At the DFT (PBEsol) level, AlZn3Ag2 in R-3m, #166 shows a density of electronic states g(E) within roughly 0.2 eV on either side of the Fermi level of 0.266 states/eV per atom, an intraband plasma frequency ωp (isotropic average) of 6.425 eV, a free-carrier plasma energy in the ab plane of 5.769 eV, a c-axis unscreened plasma energy of 7.567 eV, a directionally averaged resistivity–mean free path product of 12.35 10⁻¹⁶ Ω m² and a ρ0λ within the basal plane of 15.96 10⁻¹⁶ Ω m².
At the r2SCAN+rVV10 level, Sn3PbSi2 in Imm2 shows a cell volume per atom of 30.3 Å³ per atom.
At the RS-DDH level, elemental fluorine (F) in Fmmm, #69 shows a calculated VBM–CBM gap of 11.17 eV.
According to DFT (PBEsol), B2NP in P-4m2, #115 has a lowest optical-branch frequency at the BZ center (negative for an imaginary mode) of 399.4 cm⁻¹, an isotropic average of the lattice thermal conductivity tensor at 300 K of 124.9 W m-1 K-1, a κL perpendicular to c at 300 K of 124.7 W m-1 K-1, a phonon thermal conductivity along the c-axis at 300 K of 125.3 W m-1 K-1 and an average lattice thermal conductivity of the isotopically pure crystal at 300 K of 132.6 W m-1 K-1.
According to BEEF-vdW, PbSn5As6 in Cm, #8 has a ΔHf of -0.01 eV per atom.
At the r2SCAN meta-GGA level, Hf2Mo2C3N in Pmmm shows a density of electronic states g(E) within roughly 0.2 eV on either side of the Fermi level of 0.486 states/eV per atom.
According to MACE-MPA-0 (machine-learned potential), YNi4Al in Cmmm (remark: without LO-TO splitting) has a highest phonon wavenumber at q = 0 (without LO–TO splitting) of 365 cm⁻¹.
At the WC level, Au2SbAsS4 in P1, #1 ((010)-plane biaxial strain: -3%) shows a calculated lowest direct bandgap of 1.427 eV.
According to SCAN+rVV10, CdSbCl in P21/m, #11 (remark: doubtful: this method may have relaxed the cell to another structure than the given one) has a cell volume per atom of 28.8 Å³ per atom.
At the r2SCANh level, ordered BCl1.5I1.5 in Pm, #6 (1.5 GPa) shows a calculated lowest direct bandgap of 3.973 eV.
According to SevenNet-0 (machine-learned potential), Ru4VSc3 in P4/mmm, #123 (remark: without LO-TO splitting) has a highest phonon wavenumber at q = 0 (without LO–TO splitting) of 313 cm⁻¹.
At the r2SCAN meta-GGA level, GaN in R3m (at 5 GPa) shows a static dielectric constant ε0 of 9.6. In the lab, GaN (wurtzite, P63mc) at ambient pressure shows a static permittivity of 9.
According to r2SCAN meta-GGA, AgRh2Y3 in P4/mmm, #123 has a phonon-limited basal-plane resistivity at 300 K of 12.98 μΩ·cm, a ρc (phonon-limited, 300 K) of 15.72 μΩ·cm, an electron-phonon coupling strength λ of 0.266 and an electron mean free path at 300 K of 10.39 nm.
At the DD-r2SCANH level, BiCa2K2As in P4mm, #99 (under biaxial strain of +1.5% in the (001) plane, other dimensions fixed) shows a calculated lowest direct bandgap of 2.163 eV.
At the r2SCAN meta-GGA level, chromium tetraboride (CrB4) in Immm, #71 shows a lattice parameter a of 2.849 Å, a lattice parameter b of 4.732 Å, a lattice constant c of 5.461 Å, a ρ of 4.297 g/cm^3 and a mean nearest-neighbor separation of 1.796 Å. In experiments on it, a = 2.866, b = 4.744, c = 5.477 Å (diffraction, on the paper's own axes). In experiments on CrB4 (Pnnm), the density is 4.25 g/cm³ (theoretical density).
According to DFT (PBEsol), IrRuSc2 in Cmmm, #65 (remark: doubtful: it relaxed to a cell whose proportions differ from the given one's by over 8%) has a density of electronic states g(E) within roughly 0.4 eV on either side of the Fermi level of 0.523 states/eV per atom.